Computed values

formula & symmetry & system & method & result & experiment \\
\hline
LaCu & Pnma & (001) surface & DFT (r2SCAN) & work function 2.7 eV & - \\
tetragonal FePd7 & I4/mmm & (114)-oriented surface & DFT (r2SCAN) & adsorption energy of H by r2SCAN -0.62 eV; adsorption energy of CO by r2SCAN -2.049 eV; adsorption energy of H less that of CO by r2SCAN 1.43 eV & - \\
orthorhombic AgC3ON3 & Pbca & - & derived from HSE06, and from the study of self-trapping (r2SCAN, with the carrier's self-interaction removed), with any spin-orbit correction & theoretical band gap, with any spin-orbit shift, less the depth of the self-trapped hole's level 2.57 eV & - \\
tetragonal HoCoC & P42/mmc & - & DFT (r2SCAN) & formation energy -0.4 eV per atom & - \\
rhombohedral SrBiMnFeO6 & R3 & - & hybrid DFT (HSE06) & volume 12 Å³ per atom & - \\
orthorhombic HfTiIr & Imma & (211)-oriented surface & DFT (r2SCAN) & work function 4.1 eV & - \\
Ga4GeAs2Se & I-42m & (102) surface & r2SCAN+rVV10 & surface energy 0.8 J/m² & - \\
rhombohedral Sn3Sb4 & R-3m & (0001)-oriented surface & RPBE & surface energy 0.1 J/m² & - \\
double perovskite Ca2FeSbO6 & - & - & r2SCAN+U & largest atomic moment 4.02 μB; magnetisation 0.00 T; lead of parallel spins over the best other order -23 meV per magnetic atom & - \\
NaCuZrSe3 & Cmcm & no spin & DFT (r2SCAN) & density 5.20 g/cm³; cohesive energy 4.29 eV/atom & - \\
tetragonal GeS2 & I-42d & - & DFT (r2SCAN) & volume 24 Å³ per atom & volume = 22.88 Å³/atom (diffraction) \\
tetragonal MgGa2Te4 & I-4 & - & evGW0 & theoretical band gap 2.7 eV & - \\